{"formula": "NaYPb2O6", "sg": "P4/mmm", "case": "at 4 GPa", "xc": "PBEsol", "atomic volume [Å^3/atom]": 14.1}
{"formula": "Hf2CN", "sg": "Fd-3m, No. 227", "xc": "PET-OMat-S (machine-learned potential)", "atomic volume [Å^3/atom]": 12.1}
{"formula": "CsCl-type TiRu", "case": "-1.6% biaxial strain parallel to (110)", "xc": "SevenNet-l3i5 (machine-learned potential)", "atomic volume [Å^3/atom]": 14.5, "expt.": "unstrained TiRu (Pm-3m): volume = 14.42 Å³/atom (diffraction)"}
{"formula": "CsGaOSe", "sg": "Pmm2", "xc": "r2SCAN+D4", "atomic volume [Å^3/atom]": 25.2}